## YScTa2O8 (P2)
PET-OMAD-S (machine-learned potential) results
volume: 12 Å³ per atom

## GaAl2As2Sb (I-4m2, No. 119)
PET-OMAD-S+D3(BJ) (machine-learned potential) results
volume: 24 Å³ per atom

## GeC (R-3m), -1.2% biaxial strain in the (0001) plane
PBE+D3(BJ) results
volume: 12 Å³ per atom

## MgGeN2 (R-3m, No. 166), under uniaxial strain of -0.8% in the [0001] direction
PBEsol results
volume: 9 Å³ per atom

## berndtite (SnS2) (P-3m1, No. 164)
r2SCAN+D3(BJ) results
volume: 23 Å³ per atom

## 2H-MoSSe (P63mc)
PET-MAD-S 1.6+D3(BJ) (machine-learned potential) results
volume: 19 Å³ per atom

## C15 SrRh2
PET-OMAD-S (machine-learned potential) results
volume: 18 Å³ per atom

## ScAgS2 (P3m1, No. 156)
SevenNet-0 (machine-learned potential) results
volume: 21 Å³ per atom

## TiWTaAl (F-43m)
AM05 results
volume: 16 Å³ per atom

## Sr4SO3 (Pm-3m, No. 221)
PBEsol results
volume: 20 Å³ per atom

## NaS4I (I4_1/amd, No. 141)
LAK results
volume: 30 Å³ per atom

## cubic GaP, under biaxial strain of -2.25% in the (001) plane
PET-OMAD-S (machine-learned potential) results
volume: 20 Å³ per atom
observed: unstrained GaP (F-43m): volume = 20.24 Å³/atom (diffraction)

## bcc V
EAM (force field) results
volume: 14 Å³ per atom
observed: volume = 13.73 Å³/atom (diffraction)

## ordered Sc0.5Ga0.5N (Cm, No. 8)
LDA results
volume: 12 Å³ per atom

## Pt (Fm-3m, No. 225)
PBEsol results
volume: 15 Å³ per atom
observed: volume = 15.09 Å³/atom (diffraction)

## rock-salt ZrC
optB88-vdW results
volume: 13 Å³ per atom
observed: volume = 12.98 Å³/atom (298 K, diffraction)